## BaSbBr (010) in Fdd2, 12.8-Å-thick slab
GGA-PBEsol results
electron affinity: 3.3 eV

## MnCrAl2O4Cl4 in Fmm2, sheet, 2 layers
r2SCAN+rVV10 results
remark: doubtful
electron affinity: 6.2 eV

## β-gallium oxide (100) in C2/m, 17.9-Å-thick slab
HSE06@PBE results
electron affinity: 4.4 eV
experimental value: electron affinity 4 eV (single crystal, (100) face, photoemission spectroscopy)

## ordered AlP0.5As0.5 (11-20) in R3m, 5.9-Å-thick slab
DFT-LDA results
electron affinity: 5.2 eV